Computed values

- Sb3GaP4 (space group P3m1): DFT-LDA (remark: doubtful: it relaxed to a cell whose proportions differ from the given one's by over 8%) V/N 27.2 Å3/atom
- MgBeZnTe3 (space group Imm2): MACE-MPA-0 (machine-learned potential) V/N 28.8 Å3/atom
- LaRh3B (space group Pm-3m): DFT (PBEsol) V/N 15.1 Å3/atom [experiment: volume = 15.42 Å³/atom (diffraction)]
- MgCaScIn (space group F-43m): r²SCAN+rVV10 V/N 25.1 Å3/atom